Within GGA-PBEsol, SnSi6C3Ge4 [Imm2] is found to have a volume per atom of 17 Å³/atom.
Within DD-RSH-CAM, C4H4N8 [P2_1/c] is found to have a calculated minimum vertical band gap of 5.241 eV.
Within PET-OMat-S (machine-learned potential), Nd2MnIr2 [C2/m] (remark: doubtful) is found to have a volume per atom of 22 Å³/atom.
Within DFT-LDA, ordered CuSn0.5Si0.5P2 [Ama2] (remark: doubtful: it includes the strain energy of another functional's geometry) is found to have a formation enthalpy of 0.0 eV per atom.
Within PBEsol+SOC, C14H24CoN2O15As4 [C2/c] (lattice parameters set to C14H24CoN2O15P4 values) (remark: doubtful: the run may have ended in a false, metastable or unconverged electronic or spin state) is found to have a net spin moment of 0.0 μ_B/atom.
Within DFT-LDA, V7Rh [I4/mmm] (biaxially strained by -1% in the (001) plane) (remark: doubtful: the average over energy may be far from the value at the Fermi level itself, and can even change the other way) is found to have a density of electronic states g(E) within roughly 0.2 eV on either side of the Fermi level of 0.864 states/eV per atom.
Ca6HfS8 [Fm-3m] (+3% axial strain along [111] at fixed cross-section) was studied in HSE06 hybrid DFT, where its calculated Eg equals 3.3 eV.
Within SevenNet-0+D3(BJ) (machine-learned potential), C7H7BrO4 [P-1] (remark: without LO-TO splitting) is found to have a highest phonon wavenumber at q = 0 (without LO–TO splitting) of 3437 cm-1.
Within DFT-LDA, MnRuGe [P63/mmc] is found to have a density of electronic states g(E) within roughly 0.2 eV on either side of the Fermi level of 0.567 states/eV per atom, a near-EF spin polarization of 2.37 %, a maximum atom-resolved spin moment of 2.448 μ_B, a magnetocrystalline anisotropy energy (positive for an easy axis) of -0.014 meV/atom, a magneto-crystalline anisotropy energy (MAE) per volume (positive values favour an easy axis) of -0.172 MJ/m³ and an orbital magnetic moment μL of the most magnetic species of 0.019 μ_B.
Ag8Ni [I4/mmm] (biaxially strained by +1.5% in the (001) plane) was studied in r2SCAN meta-GGA, where its volume per atom equals 17 Å³/atom.
Within vdW-DF-C09, HfSn2PtS8 [P3m1] (remark: doubtful: it includes the strain energy of another functional's geometry) is found to have a formation enthalpy of -0.9 eV per atom.
Ge2H4O2SSe [Pc] (at 2 GPa) was studied in r2SCAN+D3(BJ), where its mh* (harmonic average over directions) equals 1.034 m_0.
Within GGA-PBEsol, MgZn2Te3 [I-4m2] is found to have a lattice parameter a of 4.363 Å, a unit cell dimension c of 18.73 Å, a volumetric mass density of 5.009 g cm⁻³ and a nearest-neighbor distance averaged over all atoms of 2.663 Å.
Pd5Ag4 [I4/m] was studied in SevenNet-l3i5 (machine-learned potential), where its volume per atom equals 16 Å³/atom.
C7H4Cl2O [P2_1] was studied in vdW-DF3-opt1, where its volume per atom equals 12 Å³/atom. Measurements on it find a volume of 12.56 Å³/atom (120 K, diffraction).
Within HSE06 hybrid DFT, Ca2NiN2 [C2/m] is found to have a volume per atom of 15 Å³/atom. In the lab, Ca2NiN2 (I4/mmm) shows a volume of 15.56 Å³/atom (297 K, diffraction).
Sb7GaP2As6 [Pmm2] was studied in GGA-PBEsol, where its formation enthalpy equals 0.2 eV per atom.
KCl3 [R-3m] was studied in PET-OMAD-S (machine-learned potential), where its formation enthalpy equals -1.0 eV per atom.
Within GGA-PBEsol, ordered SrCd0.5Zn0.5OS [P3m1] is found to have an incompressibility of 67 GPa.
Sc3InAlN5 [R3m] (+1.5% biaxial strain in the (10-10) plane, other dimensions held) was studied in r2SCAN meta-GGA, where its calculated minimum vertical band gap equals 1.999 eV.
Within r2SCAN meta-GGA, Cu2ZnSnS4 [Aem2] is found to have a density of electronic states g(E) within roughly 0.4 eV on either side of the Fermi level of 0.210 states/eV per atom and a ΔE relative to the I-42m configuration of 82.42 meV/atom.
Nb5Si3 [I4/mcm] (external pressure of 12 GPa) was studied in r2SCAN+D3(BJ)-ATM, where its density of electronic states g(E) within roughly 0.4 eV on either side of the Fermi level equals 0.373 states/eV per atom.
LaZn4Ga2 [Cmmm] was studied in HSE06 hybrid DFT, where its frequency of the lowest Γ-point optical mode (negative values denote imaginary frequencies) equals 56.37 cm-1.
Within HSE06 hybrid DFT, Sr2RuSnO6 [P4/mmm] (remark: doubtful: the run may have ended in a false, metastable or unconverged electronic or spin state) is found to have a maximum atom-resolved spin moment of 0.067 μ_B.
CTe2 [Pbcn] (+1.6% biaxial strain in the (001) plane, other dimensions held) was studied in TASK, where its calculated minimum vertical band gap equals 1.756 eV.
Nb2Ta3Mo4 [P-3m1] was studied in HISS, where its density of electronic states g(E) within roughly 0.2 eV on either side of the Fermi level equals 0.704 states/eV per atom.
BeCd3Zn6S10 [Pm] was studied in PET-MAD-S 1.6+D3(BJ) (machine-learned potential), where its Voigt–Reuss–Hill shear modulus equals 27.29 GPa, its E_Hill equals 72.77 GPa, its VRH Poisson's ratio equals 0.333, its polycrystalline longitudinal elastic wave velocity vl equals 5.016 km/s, its transverse sound velocity vt of the polycrystalline aggregate equals 2.508 km/s and its Debye temperature derived from elastic moduli equals 307.2 K.
Within GGA-PBEsol, Pt3Se [Cmcm] is found to have a volume per atom of 16 Å³/atom.
Mn3Sn [P6_3/mmc] was studied in r2SCAN meta-GGA (remark: doubtful), where its volume per atom equals 16 Å³/atom.
Within r2SCAN+rVV10, ordered Ga0.5Al0.5Sb0.625As0.375 [P3m1] is found to have a calculated Eg of 0.0 eV.
Na2Li2TiS2O2 [C2/m] was studied in DFT-LDA (remark: doubtful: the gap is so narrow that the bands may be crossed or inverted), where its calculated Eg equals 0.1 eV.
Within MACE-MPA-0 (machine-learned potential), Cr3Ge [Fm-3m] is found to have a volume per atom of 12 Å³/atom.